According to DFT-PBEsol, SnHf3CGe3 (space group P3m1, No. 156) (remark: doubtful: it relaxed to a cell whose proportions differ from the given one's by over 8%; without LO-TO splitting) has a highest-frequency Γ mode without LO–TO splitting of 611 cm^-1.
According to DFT-PBEsol, TaW2Ru (space group F-43m, No. 216) (remark: without LO-TO splitting) has a highest-frequency Γ mode without LO–TO splitting of 196 cm^-1.
According to DFT-PBEsol, Sn2Pb3Se6 (space group C2, No. 5) (lattice parameters set to Sn2Ge3Se6 values) (remark: without LO-TO splitting) has a highest-frequency Γ mode without LO–TO splitting of 195 cm^-1.
According to PET-OMat-S (machine-learned potential), ordered In0.8Ga0.2As0.2P0.8 (space group R3m, No. 160) (remark: without LO-TO splitting) has a highest-frequency Γ mode without LO–TO splitting of 338 cm^-1.
According to DFT-PBEsol, Ni3B (space group R-3c) (on the lattice of Ni3C) (remark: without LO-TO splitting) has a highest-frequency Γ mode without LO–TO splitting of 717 cm^-1.
According to DFT-PBEsol, Hf4BN3 (space group Pm-3m, No. 221) (remark: without LO-TO splitting) has a highest-frequency Γ mode without LO–TO splitting of 625 cm^-1.
At the DFT-PBEsol level, Ge3Si6C (space group R3m) (remark: without LO-TO splitting) shows a highest-frequency Γ mode without LO–TO splitting of 718 cm^-1.
At the hybrid DFT (HSE06) level, MoAgGa2 (space group P4/mmm, No. 123) (remark: without LO-TO splitting) shows a highest-frequency Γ mode without LO–TO splitting of 231 cm^-1.
At the DFT-PBEsol level, SrMg2Bi2 (space group I4/mmm, No. 139) (ε_biax = +2% in the (001) plane) (remark: without LO-TO splitting) shows a highest-frequency Γ mode without LO–TO splitting of 231 cm^-1.
According to DFT (r2SCAN), Ir5Ni (space group P4/mmm, No. 123) (ε_biax = +2% in the (110) plane) (remark: without LO-TO splitting) has a highest-frequency Γ mode without LO–TO splitting of 228 cm^-1.
According to DFT-PBEsol, Ta3Nb2W (space group Cmmm, No. 65) (remark: without LO-TO splitting) has a highest-frequency Γ mode without LO–TO splitting of 210 cm^-1.
In the lab, CdO (rocksalt, Fm-3m) at ambient pressure shows a highest zone-centre phonon of 262 cm⁻¹ (infrared measurements). According to DFT (r2SCAN), zinc-blende cadmium monoxide (pressure: 12 GPa) (remark: without LO-TO splitting) has a highest-frequency Γ mode without LO–TO splitting of 408 cm^-1.